Calculated properties

Formula & System & Method & Minimum direct G0W0 band gap (r2SCAN starting point) [eV] & r2SCAN-based G0W0 direct–fundamental gap difference [eV] & measured \\
\hline
CaAl2Si2-type BaCd2As2 & start: r²SCAN & G0W0 from r2SCAN & 1.01 & 0.00 & band gap 0.73 eV (powder, photoluminescence) \\